First-principles data

AgPdTi2 (Fm-3m, cubic) / PBEsol / formation enthalpy: -0.16 eV per atom
Rb2PI5 (I4mm) / HSE06 / V/N: 46.2 Å^3/atom
VKCl6 (R-3, rhombohedral) / LDA / bulk modulus B0: 26 GPa
Sr2Mg2Ag4AlIn3 (Cm) / AM05 / average DOS within approximately ±0.4 eV of the Fermi level: 0.418 states/eV per atom
BaCaZnTe3 (Cmcm) / LDA / formation enthalpy: -1.31 eV per atom
half-Heusler IrHfSb (F-43m, cubic) / PBEsol (remark: without LO-TO splitting) / highest optical phonon frequency at Γ: 177 cm-1
HfGeSi2O8 (Immm, orthorhombic) / WC / effective mass of electrons: 0.35 mₑ
AuBSe2 (I-42d, tetragonal) / PBEsol / lowest zone-centre optic mode frequency (negative when imaginary): -26.99 cm-1
CaS (P6_3/mmc, hexagonal) / HSE06 / theoretical Eg (direct): 3.948 eV; vs experiment: CaS (Fm-3m): smallest direct gap = 5.3 eV
WTa (P4/nmm, tetragonal) / PBEsol / bulk modulus B0: 262 GPa
ordered Si0.5Ge0.5 (Fmmm, orthorhombic), -1.5% (001) biaxial strain, out-of-plane dimension fixed / GFN1-xTB (tight binding) / theoretical electronic band gap: 0.00 eV; vs experiment: Si0.5Ge0.5 (alloy, amorphous): optical gap = 1.45 eV (film, hydrogenated a-Si,Ge:H, about 50 at.% Ge, glow discharge, Tauc plot)
HP-clinoenstatite MgSiO3 / HSE06 (remark: without LO-TO splitting) / highest optical phonon frequency at Γ: 1076 cm-1; vs experiment: MgSiO3 (R-3): highest zone-centre phonon = 802 cm⁻¹ (powder, 293 K, Raman spectroscopy)